DFT results

[DFT-PBEsol] cubic strontium zirconium trioxide (Pm-3m, no. 221): average high-frequency dielectric constant = 4.638, long-wavelength index of refraction (isotropic average) = 2.154, extraordinary minus ordinary refractive index = 0.000
[DFT-r2SCAN] ordered SrSe0.5S0.5(1 1 0) (P4/mmm, no. 123), 9.3 Å thick layer: average nearest-neighbor distance ⟨dNN⟩ = 3.031 Å, slab thickness between the outermost nuclei = 6.330 Å, closest atom–atom distance = 2.958 Å
[DFT-PBEsol] Si3H, two-dimensional structure, outermost H replaced by F: average nearest-neighbor distance ⟨dNN⟩ = 1.984 Å, separation of the outermost nuclei along the surface normal = 10.23 Å, substituent–host nearest-neighbor distance in the film = 1.620 Å
[optB88-vdW] tin antimonide(1 0 0) (I-4m2, no. 119), 6.1 Å thick layer: mean density of states in a window of roughly ±0.2 eV centred on EF = 0.528 states/eV per atom
[DFT-PBE] caesium hexafluorogermanate (Fm-3m, no. 225): average volume per atom = 21.5 Å^3/atom; vs observed: volume = 20.18 Å³/atom (diffraction)
[DFT-r2SCAN] ScGe2SbSe5 (P3m1, no. 156), two-dimensional structure, 1-layer (remark: doubtful): ionisation energy = 6.40 eV
[DFT-PBE] CoPdPt2Ge2Si2 (I4mm, no. 107): mean density of states in a window of roughly ±0.4 eV centred on EF = 0.233 states/eV per atom
[PW91] ScGa2AlO6 (R3, no. 146): electron effective mass = 0.36 m_0
[vdW-DF-cx] MoReS4 (Cm, no. 8), two-dimensional structure, 1-layer: vacuum work function = 4.64 eV
[SevenNet-l3i5 (machine-learned potential)] YScN2 (P3m1, no. 156), zirconium-on-yttrium substitution (site 1 of 3), site fraction 1/9: substitution energy E_sub = -0.59 eV
[DFT-PBE] VTiO4(1 0 0) (Cmmm, no. 65), 9.8 Å thick layer: surface energy γ = 0.55 J/m^2
[AM05] Re3MoO12 (P4/mmm): mean density of states in a window of roughly ±0.4 eV centred on EF = 0.203 states/eV per atom
[DFT-PBE] ordered Ta0.5Nb0.5Al3(0 1 0) (C2/m, no. 12), 9.6 Å thick layer: mean density of states in a window of roughly ±0.2 eV centred on EF = 0.436 states/eV per atom
[DFT-PBEsol] CaMgSi (Pnma), (010) surface, 8.8 Å film: ionisation energy = 3.34 eV
[DFT-PBE] In2GaAl3N6 (Cm, no. 8) (remark: doubtful: it includes the strain energy of another functional's geometry): ΔHf = -0.66 eV per atom
[r2SCAN+D3(BJ)] InGaSe2 (P3m1), sheet, 1 layer (remark: doubtful: it includes the strain energy of another functional's geometry): ΔHf = -0.59 eV per atom
[PET-OMAD-S (machine-learned potential)] RuPd3 (Pm-3m): polycrystalline shear wave velocity = 2.841 km/s, Debye characteristic temperature from elastic data = 390.6 K
[PBE+D3] BiSb3Te6 (Cm, no. 8), two-dimensional structure, 1-layer: electron effective mass = 0.10 m_0
[MS2] HfNbTe4 (P2/m, no. 10): mean density of states in a window of roughly ±0.4 eV centred on EF = 0.536 states/eV per atom
[SevenNet-l3i5 (machine-learned potential)] K2PdC2 (P-3m1, no. 164), neutral palladium-site vacancy, 30-atom cell, chemical potentials of the pure elements: energy of formation = 1.68 eV
[DFT (LDA)] MoSiC2(11-20) (P63mc, no. 186), 7.8 Å thick layer: vacuum work function = 4.90 eV
[rev-vdW-DF2] TiMoTe4 (C2/m, no. 12): average volume per atom = 26.2 Å^3/atom
[WC] zinc-blende Si0.5Ge0.5, neutral fluorine interstitial, 32-atom cell, Ge-rich growth conditions (remark: doubtful: it includes the strain energy of another functional's geometry): energy of formation = -1.16 eV
[DFT-r2SCAN] zinc telluride(1 1 0) (F-43m, no. 216), 17.3 Å thick layer: EA = 3.34 eV; vs observed: ZnTe (F-43m): electron affinity = 3.53 eV